r²SCAN run on Cu₃Sn [P6₃/mmc, hexagonal] finished: modulus of elasticity in shear = 44 GPa, Young's modulus = 119 GPa [measured: Cu3Sn (Pmmn): shear modulus = 41.69 GPa (293 K, from Young's modulus and Poisson's ratio measured in compression); Cu3Sn (orthorhombic, Cmcm): Young's modulus = 134 GPa]
r²SCAN+U+rVV10 run on NaFeCl4 [Cmc21] finished: average volume per atom = 23.6 Å³ per atom [measured: NaFeCl4 (P212121): volume = 26.45 Å³/atom (diffraction)]
r²SCAN+rVV10 run on Bi₂MgSr₂ [Cmc2₁, orthorhombic] finished: ΔHf = -0.97 eV per atom
r²SCAN+rVV10 run on Ag₂BiF₇ [C2/c, monoclinic] finished: ΔHf = -1.77 eV per atom